Computed values

- BaHSCl (P63mc): DFT (PBEsol) (remark: without LO-TO splitting) maximum zone-center phonon frequency (no LO-TO splitting) 2611 cm⁻¹
- B-type Y₂O₃, shear strain of +1.12% between the [100] and [010] directions: DD-RSH-CAM calculated E_gap 7.0 eV [measured: unstrained Y2O3 (bixbyite, Ia-3): band gap = 5.5 eV]
- AuCu₃O₂ (P2): MACE-MPA-0 (machine-learned potential) (remark: without LO-TO splitting) maximum zone-center phonon frequency (no LO-TO splitting) 571 cm⁻¹
- SrLa₂S₂H₄ (I4/mmm): PBEsol+D3(BJ)+SOC mean atomic volume 16 A^3/atom